* MnIr4Ga3 (I4/mmm), Fe substituting for Mn, 1 in 4: DFT (r2SCAN) mean density of states in a window of roughly ±0.4 eV centred on EF 0.219 states/eV per atom, spin polarisation near the Fermi level 30.51 %, net spin magnetisation per cell 18.5 μB, maximum site-projected spin moment 3.958 μB
* NiAgCu2In2 (P3m1): DFT-PBEsol mean density of states in a window of roughly ±0.4 eV centred on EF 0.348 states/eV per atom
* 6H hexagonal perovskite Ba3SrTa2O9, point defect Sr_Ta×, relative to the pure elements, supercell of 30 atoms: SevenNet-0 (machine-learned potential) (remark: doubtful: the cell, or its vacuum, may be too small for this result) ΔEf 8.91 eV
* niobium pentoxide (#12): DFT-PBEsol isotropic Poisson ratio (VRH) 0.334, aggregate compressional wave velocity VP 5.082 km/s, transverse sound velocity vt of the polycrystalline aggregate 2.539 km/s, Debye temperature from elastic constants 326.5 K; vs expt.: Nb2O5 (P2/m): Poisson's ratio 0.32 (polycrystal, 295 K, sonic resonance)
* IrPtGe2 (#11): DFT-PBEsol mean density of states in a window of roughly ±0.2 eV centred on EF 0.166 states/eV per atom
* YRuAl11 (#2), point defect v_Al× (next to 10 Al), relative to the pure elements, supercell of 26 atoms: PET-OMAD-S (machine-learned potential) ΔEf 0.08 eV
* Ta23TiAl6C18 (#157): hybrid DFT (HSE06) mean density of states in a window of roughly ±0.4 eV centred on EF 0.256 states/eV per atom
* YWN3(010) (#40), thickness t = 14.5 Å: optPBE-vdW calculated energy band gap 1.62 eV
* gold(0001) (#166), thickness t = 7.1 Å: PBEsol+D3(BJ) (remark: doubtful) work function φ 5.31 eV; vs expt.: Au (fcc (A1), Fm-3m): work function 4.9 eV
* Hf5Co2Au (#140), point defect Hf_i×, relative to the pure elements, supercell of 32 atoms: vdW-DF-cx (remark: doubtful: it includes the strain energy of another functional's geometry) ΔEf 2.00 eV
* AuCu3-type UPb3 (#221): HISS (remark: not the ground state) net magnetization 0.72 μ_B/atom
* Mg2Cd3Se3Te2 (#8), point defect v_Te× (next to 1 Cd and 3 Mg), 30-atom simulation cell: TASK calculated widest gap in the density of states around EF 1.224 eV, calculated HOMO-LUMO energy gap ΔEHL 1.224 eV